Simulation summary

crystal; space group; system; method; remark; calculated bandgap energy [eV]; measured
SiC; No. 156; +3% biaxial strain in the (11-20) plane, other dimensions held; GFN1-xTB (tight binding); -; 2.12; unstrained SiC (6H, P63mc): band gap 3.0 eV (298 K)
NaBiTi2O6; P4mm; -; HSE06; -; 3.90; Na0.5Bi0.5TiO3 (alloy, R3c): optical gap 3.03 eV (ceramic, UV-visible)
NaLiMgTe2; No. 156; -; ωB97X; -; 7.08; -
Sc5AlN6; No. 47; -; HSE06; -; 1.16; -
Sn3SiO8; C2/m; -; PBEsol; -; 1.31; -
Nb3MoRu2; No. 123; -; PBEsol+DMFT; -; 0.00; -
K6Ag2IBr3; C2; -; HISS; -; 2.36; -
HfV4Mo3; No. 123; -; PBEsol+SOC; -; 0.00; -
In3GaSe3S; Cm; -; HSE06+D3(BJ); -; 1.35; -
Sr5MgSe6; No. 12; -; GW (G₀W₀@r2SCAN); -; 3.81; -
L12 TaIr3; No. 221; -; LDA (VWN); -; 0.00; -
Sn9Si; No. 160; +3% biaxial strain in the (0001) plane; HSE06; -; 0.00; -
YPd2Al; No. 194; +3.38% shear strain between [11-20] and [1-100]; HSE06; -; 0.00; -
W2NiAl3; R-3m; on the lattice of Ta2NiAl3; HSE06; -; 0.00; -
La2Au4Zn3Cd; No. 21; -; r2SCAN+D3(BJ)-ATM; -; 0.00; -
Mg2Hg2SSe3; No. 156; -1% biaxial strain in the (10-10) plane; r2SCAN+rVV10; -; 0.42; -
BaSrLa4Mg2O10; No. 97; -; PBEsol; -; 3.43; -
Nb2Ru3Al; No. 65; -; HSE06; -; 0.00; -
K2Ag2SeTe; No. 187; -; HSE06; -; 0.72; -
In; No. 194; started as P63/mmc; sX-LDA; -; 0.00; In (I4/mmm): band gap 0 eV (a metal, no gap)
CsAcTeSe; No. 160; -0.5% uniaxial strain along [11-20]; HSE06; -; 2.73; -
CsRbHCl; No. 160; -0.8% biaxial strain in the (0001) plane; LC-ωPBE; -; 9.38; -
Mn2Pt3; I4/mmm; -; HSE06; not the ground state; 0.00; -
K3RbBr4; Cmmm; -; DD-RSH-CAM; -; 7.71; -
CdZn2SeTe2; P2; +2.4% uniaxial strain along [010]; r2SCAN; -; 0.59; -
MgY2Sc; No. 123; -; MS-B86bl; -; 0.00; -
SrCa5O6; No. 12; -1.5% biaxial strain in the (001) plane, other dimensions held; HSE06; -; 5.17; -
InGa4As5; No. 82; on the lattice of InGa4P5; optB88-vdW; -; 0.94; Ga0.8In0.2As (alloy, F-43m): band gap 1.13 eV (film, 300 K, direct, epitaxial single crystal on (100) GaAs, n = 1e17 to 1e18 cm-3, electroreflectance)
RbPbSbCl6; No. 149; at 1.5 GPa; r2SCANh; -; 3.79; -
Cs3Ag2Cl2Br3; No. 139; +2% uniaxial strain along [110]; DD-r2SCANH+SOC; -; 5.36; -
VB2; No. 166; -1.6% uniaxial strain along [0001]; vdW-DF3-opt1; -; 0.00; unstrained VB2 (P6/mmm): band gap 0 eV (a metal, no gap)
Ir4Bi3SbP4; No. 1; -; r2SCAN; -; 0.36; -